Ni2PtCo9 [P4/mmm], +4.5% biaxial strain parallel to (001), zero out-of-plane strain
functional: DFT-LDA
calculated band gap: 0.00 eV

C15 Bi2Cs, at the lattice parameters of RbBi2
functional: r2SCAN+rVV10
remark: doubtful: the k-mesh, or the interpolation on it, may be too coarse
density of states N(E) averaged over approximately E_F ± 0.2 eV: 0.697 states/eV per atom

Al4Se3S [P3m1]
functional: PBE+D3(BJ)
elastic constant C13: 9.48 GPa
elastic constant C33: 36.99 GPa
elastic constant C44: 8.47 GPa

RuMgSb2 [R3m]
functional: PW91
remark: doubtful: it includes the strain energy of another functional's geometry
formation energy from the elements: 0.24 eV atom⁻¹

Ga3PAs2 [P3m1], biaxial ε_∥ = +0.5%, (0001) plane
functional: GW (G₀W₀@PBEsol)
calculated band gap: 1.15 eV

CdSrO2 [R-3m]
functional: DFT-LDA
lowest optical phonon frequency at Γ (imaginary shown as negative): 106.0 cm⁻¹
average ε_∞: 4.839
isotropically averaged refractive index n(λ → ∞): 2.200
birefringence n_∥ − n_⊥ relative to the optic axis: -0.080

CuTa [C2/m], uniaxially strained by -0.5% along [100]
functional: GGA-PBEsol
density of states N(E) averaged over approximately E_F ± 0.2 eV: 0.759 states/eV per atom
total energy per atom referenced to zero strain: 0.066 meV per atom
uniaxial stress (+ tensile, − compressive): -0.414 GPa

WO3 [Cmcm], +3.6% [001] uniaxial strain, lateral dimensions fixed
functional: PBE0@PBE
calculated band gap: 3.28 eV
expt.: unstrained WO3 (P21/c): band gap = 2.6 eV (bulk)

rhombohedral NbKO3, biaxial ε_∥ = +0.8%, (0001) plane
functional: GGA-PBE
lowest optical phonon frequency at Γ (imaginary shown as negative): 166.3 cm⁻¹

SiC [P-6m2]
functional: PET-MAD-S 1.6 (machine-learned potential)
energy per atom referenced to the Imm2 structure: 735.6 meV per atom

NbTaO5 [P2/m], biaxial ε_∥ = +1.5%, (001) plane
functional: PET-MAD-S 1.6 (machine-learned potential)
cell volume per atom: 14.0 Å³ per atom

Sn2Cu3Ni3 [R-3m], 8 GPa
functional: GGA-PBE
volume change: -4.983 %

Ni3Co3Fe2 [P4mm]
functional: LAK
total magnetic moment per atom: 1.72 μ_B/atom

HfTe2 [P-3m1]
functional: PBE+D3(BJ)
cell volume per atom: 28.6 Å³ per atom

spinel In2CdSe4 [Fd-3m]
functional: GGA-PBE
cell volume per atom: 27.5 Å³ per atom

MoW3S8 [P-6m2], 1.5 GPa
functional: PBE+D3(BJ)
CBM effective mass: 0.52 mₑ

AlInO3 [R-3c], at the lattice parameters of YAlO3
functional: GGA-PBEsol
calculated band gap: 1.87 eV

delafossite CuAlO2 [R-3m], +1.6% biaxial strain in the (0001) plane
functional: r²SCAN
remark: doubtful
m_h* (harmonic average over directions): 3.066 mₑ
expt.: unstrained CuAlO2 (delafossite 3R, R-3m): hole mass = 0.6 m_e (single crystal, in the basal plane, 300 K, ARPES)

NaHP2O6 [R32]
functional: PBE+D3(BJ)
cell volume per atom: 7.4 Å³ per atom

Cd3MgO4 [P3m1], uniaxially strained by -0.5% along [0001]
functional: GGA-PBE
cell volume per atom: 15.9 Å³ per atom

CuCs3F5 [P4/mbm], uniaxially strained by +3% along [110]
functional: r²SCAN
highest spin moment of any atom: 0.707 μB
total energy per atom referenced to zero strain: 1.470 meV per atom
uniaxial stress (+ tensile, − compressive): 0.893 GPa

NaO4I [I41/a]
functional: CHGNet 0.3.0 (machine-learned potential)
lowest optical phonon frequency at Γ (imaginary shown as negative): -80.66 cm⁻¹

SnHfS2Se2, nanosheet, in-plane uniaxial ε = +1%, ⊥ shortest lattice translation
functional: PET-OMAD-S (machine-learned potential)
total energy per atom referenced to zero strain: 0.699 meV per atom
uniaxial stress as force per unit width (positive for tension): 0.544 N/m

chalcopyrite BeGeP2, uniaxially strained by -1.5% along [001]
functional: HSE06@PBE
calculated E_g^dir: 1.739 eV

TiZrN2 [P4/mmm]
functional: PET-OMAD-S (machine-learned potential)
cell volume per atom: 10.7 Å³ per atom

trigonal Te [P3121]
functional: PBE+D3(BJ)
elastic constant C44: 47.10 GPa
Hill-averaged Poisson ratio: 0.231
polycrystalline longitudinal sound velocity: 3.209 km/s
polycrystalline transverse sound velocity: 1.897 km/s
θ_D from the mean sound velocity: 196.9 K
expt.: C44 = 31.8 GPa (single crystal), Poisson's ratio = 0.33 (hexagonal), longitudinal speed of sound = 2610 m/s (hexagonal, 293 K), transverse speed of sound = 1.41 km/s (polycrystal, 98% dense, ultrasonic pulse-echo), Debye temperature = 153 K (low temperature limit)

MnCoPdNi [Pmmm], +0.5% biaxial strain in the (001) plane
functional: GGA-PBEsol
total magnetic moment per atom: 1.39 μ_B/atom

ZnHgTe2 [P3m1]
functional: PBE0
calculated band gap: 1.27 eV

Mg2SSe [P-4m2], uniaxially strained by -0.5% along [110]
functional: WC
cell volume per atom: 24.3 Å³ per atom

Mg3Pb3S2Se4 [P4mm]
functional: GGA-PBE
cell volume per atom: 25.1 Å³ per atom

In2AsSb [P3m1], biaxial ε_∥ = +3%, (0001) plane
functional: SevenNet-l3i5 (machine-learned potential)
lowest optical phonon frequency at Γ (imaginary shown as negative): 41.21 cm⁻¹

SrC2-I, +3% [001] uniaxial strain, lateral dimensions fixed
functional: GGA-PBE
calculated E_g^dir: 2.462 eV